Calculated properties

Zn3GeO4 (Cm), at a pressure of 8 GPa by PBE+D3 => atomic volume 12.0 Å³ per atom
SrCaHfIrO6 (I-4), +2.25% uniaxial strain along [100] by GGA-PBEsol => atomic volume 12.5 Å³ per atom
MgCdZnO3 (Cmc2_1) by PET-OMat-S (machine-learned potential) => atomic volume 13.7 Å³ per atom
SrHfO3 (Imma), -1% [100] uniaxial strain by AM05 => atomic volume 13.5 Å³ per atom
SnSi7 (Amm2), +1% equibiaxial strain in (001) by r²SCAN => atomic volume 22.0 Å³ per atom
InGaSe2 (R3m), +1% equibiaxial strain in (0001) by PET-MAD-S 1.6+D3(BJ) (machine-learned potential) => atomic volume 27.1 Å³ per atom
β1-NiZn (P4/mmm) by GGA-PBEsol => atomic volume 11.5 Å³ per atom [experiment: volume = 12.19 Å³/atom (diffraction)]
PbGe (P6_3mc), -0.75% equibiaxial strain in (11-20) by rVV10 => atomic volume 34.2 Å³ per atom
cubic perovskite CsCdF3 (Pm-3m) by PBE+SOC => atomic volume 18.4 Å³ per atom
K2ZrMoO6 (P4/mmm), at a pressure of 6 GPa by GGA-PBEsol => atomic volume 12.7 Å³ per atom
LuTaO4 (Pnc2) by SevenNet-l3i5 (machine-learned potential) => atomic volume 12.7 Å³ per atom [experiment: LuTaO4 (P2/c): volume = 11.92 Å³/atom (diffraction)]
perovskite KCoF3 (Pm-3m) by LDA (remark: not the ground state) => atomic volume 12.3 Å³ per atom [experiment: volume = 13.49 Å³/atom (diffraction)]
In2NP (R3m) by MACE-MPA-0 (machine-learned potential) => atomic volume 20.6 Å³ per atom
hexagonal WC (P-6m2), at a pressure of 12 GPa by GGA-PBE => atomic volume 10.2 Å³ per atom [experiment: WC (P-6m2) at ambient pressure: volume = 10.38 Å³/atom (diffraction)]
CdSnSeTe (P3m1) by GGA-PBE => atomic volume 34.9 Å³ per atom
Pd5Ge2Si3 (C2/m) by GGA-PBEsol => atomic volume 15.4 Å³ per atom